Computed values

At the DFT (PBEsol) level, In$_2$PSb (R3m) shows a volume of 29.7 Å³ per atom.

According to DFT (PBEsol), diamond (carbon) has a volume of 5.6 Å³ per atom. Experimentally, C (Fd-3m) has a volume of 5.67 Å³/atom (313 K, diffraction).

At the PBE+SOC level, BrCl$_3$Cu$_4$ (P-43m) shows a volume of 20.8 Å³ per atom.

According to DFT (PBE), Au (gold) has a volume of 18.2 Å³ per atom. In the lab, it shows a volume of 16.88 Å³/atom (293 K, diffraction).